First-principles data

Calculations on a (101̄0) surface slab of Al₆C₃SeS₂ (approximately 10 Å in thickness, {11-20}-oriented in the parent hexagonal frame, indium in place of the outermost aluminum) with PBE yield a VBM depth below vacuum of 4.4 eV. With PBE, we obtain for MoTa₃Ge₄Si₄ (I4mm) a theoretical density of 9.409 g cm⁻³, a mean NN distance of 2.707 Å, a unit-cell parameter a of 4.709 Å, a c of 16.58 Å, an average distance between Ta and its 10 nearest neighbours of 2.738 Å and an average distance between Mo and its 10 nearest neighbours of 2.723 Å. With HSE06, we obtain for a two-dimensional structure of Sn₃SSe₅ (Cm) (4 monolayers) a calculated bandgap energy of 1.4 eV. As measured, bulk Sn3SSe5 (alloy, P-3m1) has an optical gap of 1.41 eV (300 K, piezoreflectance). With r²SCAN+rVV10, we obtain for nickel a volume per atom of 10 Å^3/atom. Measurements on it find a volume of 10.94 Å³/atom (293 K, diffraction). Calculations on Ti2HfCN2 (P3m1) with PET-MAD-S 1.6 (machine-learned potential) yield a formation enthalpy of -1.7 eV atom⁻¹. Calculations on a neutral In vacancy (V_{In}) (site 1 of 2) in GaIn₂Sb₃ (P3m1) (24-atom supercell) with LDA yield an average DOS within approximately ±0.4 eV of the Fermi level of 0.374 states/eV per atom. Calculations on a two-dimensional structure of In₂SbBi (P4mm) (4 monolayers) with PBE+D3(BJ) (remark: doubtful) yield a WF of 4.2 eV. Calculations on the (110) surface plane of InLi₃ (Fm3̄m) (d_slab = 4.7 Å) with PBE yield a mean NN distance of 2.869 Å, an extent of the slab's atomic coordinates along the surface normal of 3.146 Å and a shortest interatomic distance of 2.862 Å.